Cd2InMo3Se8 (R-3m)
functional: HSE
calculated VBM–CBM gap: 1.58 eV

scheelite-type zirconium orthogermanate
functional: r2SCAN, from the elastic constants
polycrystalline P-wave velocity VP: 7.71 km/s
shear-wave speed in the polycrystal: 4.03 km/s
Debye temperature θD calculated from elastic constants: 609 K

IrVO5 (C2/c)
functional: HSE
calculated VBM–CBM gap: 1.25 eV

Ta4Nb2C5 (C2/m)
functional: r2SCAN, from the Fermi surface
mean free-carrier plasma frequency ωpl: 3.82 eV

Sr(SH)Br (P63mc)
functional: r2SCAN+rVV10
heat of formation: -1.56 eV atom⁻¹

Nb3SiN (Cmcm)
functional: r²SCAN
shear modulus: 124 GPa
elastic modulus: 317 GPa

tavorite lithium manganese hydroxyphosphate, temperature: 300
functional: HSE
Γ_4ph/Γ_total of heat-carrying modes (300 K, BTE, HSE06): 10.2 %
phonon mean-free-path at a normalised accumulated thermal conductivity of 0.5 at 300 K (Peierls–Boltzmann equation, HSE06): 22.0 nm

PdPt8 (I4/mmm)
functional: r²SCAN
remark: the magnetic order is undecided
maximum on-site magnetic moment: 0.39 μ_B
magnetization: 0.26 T
modulus of the electron spin polarization P(EF): 29 %
FM stabilisation energy against the most favourable competing order: 2 meV per magnetic atom

BaIn2Te4 (Cccm)
functional: r2SCAN+rVV10
heat of formation: -0.96 eV atom⁻¹

Mg3MnTe4 (I-42m)
functional: r²SCAN
compression modulus: 38 GPa

Hf2O (Pnnm)
functional: r²SCAN
compression modulus: 183 GPa

Sc2TiN3 (Immm)
functional: r²SCAN
heat of formation: -2.10 eV atom⁻¹

beta-tantalum metal (P42/mnm)
functional: r²SCAN
room-temperature resistivity: 199.1 μΩ-cm
experimental value: Ta (P42/mnm): resistivity = 173 μΩ cm (film, 295 K)

Nb2O2(Se2O5)(SeO3)2 (P1)
functional: r2SCAN+rVV10
net magnetization: 0.00 μB/atom

strontium dialuminate (C2/c)
functional: r²SCAN
lattice thermal conductivity along the most conductive direction at 300 K (BTE, r2SCAN): 11.03 W m-1 K-1

Mn3Ta2O8 (I41/a)
functional: r2SCAN+U
density: 6.96 g/cm3
energy above the convex hull of competing phases: 24 meV/atom

Cr3GaC2 (P63/mmc)
functional: GGA-PBEsol
compression modulus: 208 GPa

γ-titanium monohydride (P42/mmc)
functional: phonons alone in r2SCAN, at 300 K
electron mean free path λ at 300 K (r2SCAN, with any SOC correction): 5.1 nm
phonon contribution to the electrical resistivity at 300 K at the r2SCAN level, with any spin-orbit coupling (SOC) correction included: 30.86 μΩ-cm

BaDyCuTe3 (Cmcm)
functional: r²SCAN
heat of formation: -1.48 eV atom⁻¹

Zr2O (P312), (11-22) surface plane
functional: r²SCAN
electron work function: 3.46 eV

ordered AlTe0.5Se0.5 (R3m), gap: G0W0, wavelength: 589, thickness: 500
functional: r2SCAN with spin-orbit coupling, by independent particles and with the shift to G0W0's gap, where absorption reaches 1 per μm
remark: by direct transitions alone, 0.69 eV above the indirect gap
absorption onset (α = 1 μm⁻¹) with SOC: 2.80 eV

PaPb3 (Pm-3m), (111) surface
functional: r²SCAN
surface energy γ: 0.61 J m⁻²

BiTiNbO6 (P1)
functional: HSE
remark: without LO-TO splitting
highest phonon wavenumber at q = 0 (without LO–TO splitting): 871 cm⁻¹

Pr3Pt3Sb4 (I-43d)
functional: r²SCAN
remark: 4f moments left out
net magnetization: 0.00 μB/atom